1. Y2InN (space group P63/mmc): r²SCAN ΔEf -1.20 eV/atom
2. BaMn2V2O8 (space group #142): r2SCAN+U bulk modulus 85 GPa
3. MgMn2O4 (magnesium manganite) (space group #141), (001) slab: learned potential, on a structure that it relaxed and DFT didn't MLIP adsorption energy of O (MLIP-relaxed structure, no DFT relaxation) 3.16 eV, MLIP adsorption energy of Cl (MLIP-relaxed structure, no DFT relaxation) 0.40 eV, MLIP-predicted adsorption energy difference (O minus Cl) at the MLIP-optimized geometry without DFT reoptimization 2.77 eV
4. SrBiZr7O16 (space group #1): r²SCAN cell volume per atom 12.9 Å^3/atom
5. Ge4Se3S(210) (space group #31): r²SCAN surface energy 0.17 J/m2
6. BaSm2O4 (space group #62): r2SCAN+rVV10 ΔEf -3.54 eV/atom
7. SrLaNi8B2 (space group #191), N_{i}: r²SCAN Eb of one added N atom 0.17 eV, lattice volume expansion due to a single nitrogen interstitial 8.5 Å³, net cell magnetic moment change ΔM for one added N atom 0.00 Bohr magnetons
8. Hf2Al3 (space group Fdd2), pH: 7: a Pourbaix diagram (r2SCAN, with tabulated energies of ions and oxides) Pourbaix decomposition energy at pH 7 and 1.23 V 8.98 eV/atom, fraction of non-O, non-H atoms dissolved or released as gas at pH 7 and 1.23 V 0.00 %, PBR based on oxygen-containing solid products (pH 7, 1.23 V) 2.3
9. Al4TiO8 (space group #12), Pt_{Al}: the study of a defect (r2SCAN, against HSE06's band edges, with one trapped carrier's self-interaction removed) E_f(defect) at EF = (EV + EC)/2 for the most favorable chemical potentials 0.47 eV
10. CuHg2AlS4 (space group #82): r²SCAN shallow-donor binding energy in the hydrogenic effective-mass approximation 6.0 meV, donor Bohr radius 74.3 Å, ε_static (point-charge screening) 16.2
11. Tl2Te3 (space group C2/c), (20-1) surface: r2SCAN+rVV10 surface energy 0.37 J/m2
12. TiSn2O4 (space group P42/mbc): r²SCAN crystal density 5.37 g/cm^3, E_hull (compound itself excluded from the hull) 18 meV per atom, E_coh per atom 5.40 eV/atom
13. NaSr2Pd(10-1) (space group #12): r²SCAN surface energy 0.35 J/m2
14. Mg3Ga2Se6 (space group #146): r²SCAN ΔEf -1.09 eV/atom
15. CoCuSb2(01-12) (space group #164): r²SCAN surface energy 0.84 J/m2
16. Cu2ZnSiSe4 (copper zinc silicon selenide) (space group #31), neutral V_{Cu}: PBEsol vacancy-induced Δμ_tot 0.00 Bohr magnetons
17. SrLaInO4(100) (space group #29): the study of adsorption in HSE06 (starting from r2SCAN's structures) HSE06 ΔE_ads(F) 0.443 eV
18. CoSn-type PtTl(0001): r²SCAN surface energy 0.57 J/m2
19. Ga2Te5 (digallium pentatelluride) (space group #87): HSE06 cell volume per atom 32.7 Å^3/atom
20. MgNb2Ru3(10-10) (space group #164): r²SCAN surface energy 2.58 J/m2
21. CaMg7Zn56O64 (space group Cm): r²SCAN ΔEf -1.79 eV/atom
22. Rh2InSi (space group P4/mmm), face: (0 0 1), rich: In: r2SCAN+rVV10 (001) surface energy γ for the lowest-energy termination at the indium-rich limit 1.19 J/m2, WF of the (001) termination with the lowest surface energy at the In-rich chemical potential limit 4.56 eV
23. B2 HfRh: r²SCAN G 25 GPa, E-modulus 72 GPa
24. Ti2Ni3Ge (space group P63/mmc), (11-20) surface: r²SCAN surface energy 2.20 J/m2